First-principles data

[DFT-PBEsol] Ag₂SiTe₃(010) surface (space group P2₁/c, no. 14), d_slab = 10.9 Å: γ_surf = 0.25 J m⁻²
[DFT-r2SCAN] SrMg6Sn2 (space group P4/mmm), neutral Mg vacancy (site 3 of 3), 36-atom cell: DOS near EF (about ±0.4 eV) = 0.315 states/eV per atom
[DFT-r2SCAN] ordered AgAlSe₁.₅S₀.₅ (space group C2, no. 5): bulk modulus B = 57 GPa
[r2SCAN+rVV10] MgMnF₄(001) surface (space group C2/c, no. 15), d_slab = 5.5 Å: net magnetic moment μ = 0.83 μ_B/atom
[DFT-PBEsol] AgInTe₂ (space group P2₁, no. 4): cell volume per atom = 33.1 Å3/atom [experimental value: AgInTe2 (I-42d): volume 33.02 Å³/atom (diffraction)]
[HSEsol+SOC] In2BiO5 (space group C2/c), (110) surface, 10.0 Å film (remark: doubtful: the cells may differ in a second way, such as a distortion that only some of them made, so their differences needn't come from the stated change): calculated minimum vertical band gap = 2.310 eV
[PBEsol+D3(BJ)] Ba3Sr3S2Te2Se2 (space group P2/m): cell volume per atom = 32.6 Å3/atom
[DFT-PBEsol] Zn5S2Te3 (space group I-4m2): bulk modulus B = 59 GPa
[PBEsol+D3] Ga₆P₅As (space group P31m, no. 157), S-on-P substitution (SP) (site 2 of 2), 1/15 substitution (remark: doubtful: it includes the strain energy of another functional's geometry): substitution energy E_sub = 0.14 eV
[PET-OMat-S (machine-learned potential)] Rh₂Pt₅ (space group C2/m, no. 12): cell volume per atom = 15.2 Å3/atom
[LAK] Ta₃V₃RhNi (space group R3, no. 146) (remark: doubtful: it includes the strain energy of another functional's geometry): enthalpy of mixing ΔH_mix from the Pm3̄ end members V₆RhNi and Ta₆RhNi = 26.12 meV atom⁻¹
[HSEsol] Sc6Rh5Ge (space group Immm): DOS near EF (about ±0.4 eV) = 0.341 states/eV per atom